DFT results

Cu2GaAlO4 in #164, at a pressure of 12 GPa by HSEsol → computed band gap 3.1 eV; vs lab value: CuAl0.5Ga0.5O2 (alloy, R-3m) at ambient pressure: band gap = 2.84 eV (optical absorption)
Pt2CuAl3 in #123 by HISS → computed band gap 0.0 eV
ordered Sn0.5Si0.5O2 in #65, at a pressure of 5 GPa by GW (G0W0 from HSE06) → computed band gap 5.4 eV
K2GeAs2 in Ibam by hybrid DFT (HSE06) → computed band gap 1.6 eV
Al4N3P in #215, at a pressure of 8 GPa by revPBE0 (remark: doubtful) → computed band gap 1.2 eV
Ga5AlN6 in #65, (001) in-plane biaxial strain of +1% by hybrid DFT (HSE06) → computed band gap 2.0 eV
RbAu3Si in #160, (11-20) in-plane biaxial strain of +0.5% by hybrid DFT (HSE06) → computed band gap 0.3 eV
ordered Sn0.125Ge0.125Si0.75 in #8 by HISS → computed band gap 1.0 eV
ordered Mg0.5Zn0.5O in #129, at a pressure of 8 GPa by WC → computed band gap 2.2 eV; vs lab value: Mg0.5Zn0.5O (alloy): band gap = 4.5 eV (film)
BaS2 in Immm by GAM → computed band gap 1.4 eV; vs lab value: BaS2 (C2/c): band gap = 2.72 eV (nanostructure, diffuse reflectance)
SiS2 in #154, at a pressure of 1.5 GPa by hybrid DFT (HSE06) → computed band gap 3.4 eV
Sr2ScSbO6 in I4/m, +1.6% biaxial strain in the (110) plane by hybrid DFT (HSE06) → computed band gap 5.4 eV
CsNaPdH2 in #107, (001) biaxial strain, ε∥ = +1.5%, ε⊥ = 0 by DFT (LDA) → computed band gap 0.4 eV
CuAlSSe in Cc by hybrid DFT (HSE06) → computed band gap 2.7 eV
BiInO3 in #148 by GW (G0W0 from r2SCAN) → computed band gap 2.6 eV
SrCdF4 in I41/a by vdW-DF2 → computed band gap 4.0 eV